DFT results

Within DFT-PBEsol, cubic AuNi₂Sn (space group Fm-3m) is found to have a cell volume per atom of 14 Å³/atom.
Al2Zr2O7 (space group C2/m) (at 8 GPa) was studied in PET-OMat-S+D3(BJ) (machine-learned potential), where its cell volume per atom equals 12 Å³/atom.
Within rev-vdW-DF2, Sc3GaN4 (space group Pmmm) is found to have a cell volume per atom of 11 Å³/atom.
KSnH3 (space group Pm-3m) was studied in PET-OMat-S (machine-learned potential), where its cell volume per atom equals 17 Å³/atom.
CuCd4P3 (space group P-6m2) (at 1 GPa) was studied in DFT-r2SCAN, where its cell volume per atom equals 20 Å³/atom.
Within SevenNet-0 (machine-learned potential), hexagonal Ge₃Ti₅ (space group P6₃/mcm) is found to have a cell volume per atom of 16 Å³/atom. In experiments on Ge3Ti5 (P63/mcm), the volume is 16.06 Å³/atom (diffraction).
trigonal NbSSe₃W (space group P3m1) was studied in rev-vdW-DF2, where its cell volume per atom equals 21 Å³/atom.
antiperovskite Sc3AlC (space group Pm-3m) was studied in rSCAN, where its cell volume per atom equals 18 Å³/atom.
Within DFT-PBE, monoclinic C₂SiTi (space group Cm) (at a pressure of 4 GPa) is found to have a cell volume per atom of 12 Å³/atom.
Bi3Se4 (space group R-3m) (+0.8% uniaxial strain along [1-100]) was studied in r2SCAN+rVV10, where its cell volume per atom equals 29 Å³/atom. As measured, unstrained Bi3Se4 (R-3m) has a volume of 29.67 Å³/atom (diffraction).
Within r2SCAN+D3(BJ), rhombohedral GaIn₂O₆Sc (space group R3) (-2.4% (0001) biaxial strain) is found to have a cell volume per atom of 11 Å³/atom.
orthorhombic Hf₂W (space group Cmmm) was studied in DFT (LDA), where its cell volume per atom equals 18 Å³/atom.